crystal & space group & system & experimental value & functional & remark & V/N [Å³ per atom] \\
\hline
HfZrO4 & P-4m2 & -0.5% uniaxial strain along [001] & - & PBE & - & 11.3 \\
CsBiO2 & C2/c & - & - & PBE & - & 26.3 \\
zinc-blende CdTe & F-43m & - & volume = 34.01 Å³/atom (diffraction) & PBEsol & - & 34.4 \\
ThRh & Cmcm & - & - & r2SCAN & - & 23.2 \\
WReSe2Te2 & P-6m2 & - & - & PBE+D3(BJ) & - & 22.3 \\
HgAu2N & P4/mmm & - & - & LDA & doubtful: it relaxed to a cell whose proportions differ from the given one's by over 8% & 20.8 \\
ScCuS2 & P3m1 & - & volume = 18.40 Å³/atom (diffraction) & PET-OMAD-S (machine-learned potential) & - & 17.5 \\
AlZn & P-6m2 & - & - & PBE & - & 16.2 \\
Pd3Bi2AlCl2 & I-4m2 & P = 1 GPa & - & PBE+D3(BJ) & - & 21.3 \\
CuAu-ordered GaAlAs2 & P-4m2 & - & - & LDA & - & 22.2 \\
FeCoB2 & P21/m & - & - & PBE & - & 7.9 \\
Hf8C3N3 & C2/m & -1% (001) biaxial strain & - & PET-OMAD-S (machine-learned potential) & - & 13.3 \\
wurtzite boron nitride & - & - & BN (F-43m): volume = 5.91 Å³/atom (diffraction) & SCAN & - & 5.9 \\
VZrCN & P4/mmm & - & - & PBEsol & doubtful & 10.7 \\
BaCaTiNbO6 & P4mm & P = 10 GPa & - & PBE & - & 12.3 \\
CoPd & R-3m & - & - & MEAM (force field) & - & 13.2 \\